First-principles data

SevenNet-0 (machine-learned potential) gives D022 VPt3 in I4/mmm (+1.2% biaxial strain in the (001) plane) an energy relative to the unstrained cell of 2.663 meV/atom and a mean in-plane stress, positive in tension of 2.305 GPa.
HSEsol predicts that VAu3 in I4/mmm, tetragonal (remark: not the ground state) has a theoretical band gap of 0.00 eV.
PET-MAD-S 1.6 (machine-learned potential) gives ordered PdTe0.5Se0.5S in P1, triclinic (P1 order with 44% unlike pairs) a transverse speed of sound in a polycrystal of 1.836 km/s and an elastic Debye temperature of 213.6 K.
r2SCAN meta-GGA gives Au3PTe2S2 in Pc, monoclinic (remark: doubtful: it includes the strain energy of another functional's geometry) a formation energy of -0.04 eV/atom.
HISS+SOC gives SrAuBi in P4/nmm (remark: doubtful: it includes the strain energy of another functional's geometry) an energy relative to the P-6m2 structure of 81.01 meV/atom.
PET-OMat-S (machine-learned potential) gives ScVFe2C in P4/mmm, tetragonal a shear modulus (Hill average) of 63.78 GPa, a Young's modulus (Hill average) of 167.1 GPa, an elastic constant C11 of 264.2 GPa, an elastic constant C12 of 115.9 GPa, an elastic constant C13 of 68.41 GPa and an elastic constant C33 of 287.6 GPa.
In the lab, C10H16O5 (P1) at ambient pressure shows a volume of 8.60 Å³/atom (200 K, diffraction). PET-OMAD-S+D3(BJ) (machine-learned potential) predicts that C10H16O5 in P1, triclinic (at 1 GPa) has a volume of 7.5 Å³/atom.
rVV10 gives C7H6FN3O4S2 in P1, triclinic (+2.4% biaxial strain in the (001) plane) (remark: doubtful) a mean electron effective mass of 4.62 m_e.
PET-MAD-S 1.6+D3(BJ) (machine-learned potential) gives C4H5NO4S in P-1, triclinic (+2% biaxial strain in the (100) plane, other dimensions held) an energy relative to the unstrained cell of 0.628 meV/atom and a mean in-plane stress, positive in tension of 0.464 GPa.
DFT (PBEsol) predicts that Sc4CoCu3 in P4/mmm (-1.2% biaxial strain in the (001) plane) has a density of states within about 0.2 eV of the Fermi level of 0.740 states/eV per atom, a spin polarisation near the Fermi level of -1.40 %, a magnetocrystalline anisotropy (positive for an easy axis) of 0.001 meV/atom, a magnetocrystalline anisotropy per volume (positive for an easy axis) of 0.014 MJ/m³, an orbital moment of the most magnetic element of 0.028 μB and a mean in-plane stress, positive in tension of -1.470 GPa.
DFT (PBEsol) predicts that CaInAlSe4 in I-4, tetragonal (-2% biaxial strain in the (100) plane) has a mean electron effective mass of 0.24 m_e.
DFT-LDA predicts that Li2SrNb2O7 in I4/mmm, tetragonal (remark: doubtful: it includes the strain energy of another functional's geometry) has a formation energy of -3.04 eV/atom.
DFT (PBEsol) gives ScZn3AlO6 in R3m, rhombohedral a volume of 11.1 Å³/atom.
SevenNet-0 (machine-learned potential) gives ordered SnS0.75Te0.25 in Amm2, orthorhombic (-0.8% biaxial strain in the (100) plane) an energy relative to the unstrained cell of 0.674 meV/atom and a mean in-plane stress, positive in tension of -0.498 GPa.
Stillinger-Weber (force field) predicts that HgCd2S2Te in P3m1 has a lowest optical phonon at the zone centre (negative if imaginary) of 27.55 cm⁻¹.
r2SCAN meta-GGA predicts that PdNi2CoIn2 in Cmmm, orthorhombic (on the lattice of PdNi2AgIn2) has a net magnetic moment of 0.51 μB/atom.
r2SCAN+rVV10 predicts that PtMoSe4 in C2/m has a lowest optical phonon at the zone centre (negative if imaginary) of -52.87 cm⁻¹.
PET-MAD-S 1.6 (machine-learned potential) gives L12 Pt3Ag in Pm-3m, cubic (+1.5% uniaxial strain along [111]) an energy relative to the unstrained cell of 1.840 meV/atom and a uniaxial stress, positive in tension of 2.444 GPa.
DFT (PBEsol) predicts that MnTaNb in P3m1 has a formation energy of 0.03 eV/atom.
HISS gives HfWTi2Si4 in Pmm2, orthorhombic a lowest optical phonon at the zone centre (negative if imaginary) of 59.82 cm⁻¹.
DFT-LDA gives Nb3WAl2B2 in P3m1, trigonal a density of states within about 0.2 eV of the Fermi level of 0.363 states/eV per atom.
DFT (PBEsol) gives Cd2FeHgTe4 in Pmm2 (+0.75% uniaxial strain along [010]) a net magnetic moment of 0.00 μB/atom.
HSE06 hybrid DFT gives ScBiSe3 in P-1 (on the lattice of ScBiS3) a theoretical smallest direct gap of 1.747 eV.
optPBE-vdW predicts that Ba3Au2Zn2P4 in P-3m1 has a formation energy of -0.83 eV/atom.